Calculated properties

hexagonal Li5SbSe(0001) surface (space group P63/mmc) by r2SCAN → γ_surf 0.35 J/m²
Bi4As2Te3 (space group P-3m1) by r²SCAN+D4 → modulus of rigidity 21 GPa, modulus of elasticity 52 GPa
orthorhombic MoNTa2 (space group Pmn21) by r2SCAN → heat of formation -0.70 eV atom⁻¹
trigonal C2Re2Sc (space group P-3m1) by r2SCAN → heat of formation -0.36 eV atom⁻¹
rhombohedral ScSiTe3(0001) surface (space group R-3) by r²SCAN+rVV10 → IP 5.67 eV
cubic Fe2MgO4 (space group I-43d) by r2SCAN → modulus of rigidity 16 GPa, modulus of elasticity 46 GPa; vs measured: Fe2MgO4 (alloy, Fd-3m): shear modulus 80.1 GPa (ultrasonics at 300 MPa)
rhombohedral NiO3Sn (space group R3c) by r²SCAN+U → compression modulus 195 GPa
orthorhombic Ba3InN4Sc (space group Pmm2) by r2SCAN → volume per atom 23.5 A^3/atom
trigonal As2Cu4P2Ti (space group P-3m1) by r²SCAN+rVV10 → heat of formation -0.34 eV atom⁻¹
tetragonal Fe3HfNbRh (space group P4mm) by r2SCAN → heat of formation -0.18 eV atom⁻¹
monoclinic Fe9Mg3O16 (space group P2) by r²SCAN+U → compression modulus 185 GPa
YScAl2O6 (space group I41/a) by r2SCAN → compression modulus 178 GPa
monoclinic BY4 (space group P2/m) by r2SCAN → ρ 4.38 g cm⁻³, energy above the lowest-energy combination of other phases 40 meV atom⁻¹, cohesive energy per atom 4.68 eV atom⁻¹, density of states at the Fermi energy 0.78 per eV per atom
monoclinic O5Pd2SiZn (space group P2/c) by r2SCAN → heat of formation -1.57 eV atom⁻¹
Ni2N3O3F7 (space group P1) by r²SCAN+rVV10 → maximum local moment m_max 1.69 μB, saturation magnetisation μ_0M_s 0.00 T, energetic preference for ferromagnetism over the lowest-lying alternative ordering -89 meV per magnetic atom
tetragonal Cu4NiP2 (space group P4/mmm) by r²SCAN+rVV10 → ρ 7.29 g cm⁻³, energy above the lowest-energy combination of other phases 220 meV atom⁻¹, cohesive energy per atom 4.05 eV atom⁻¹, density of states at the Fermi energy 0.41 per eV per atom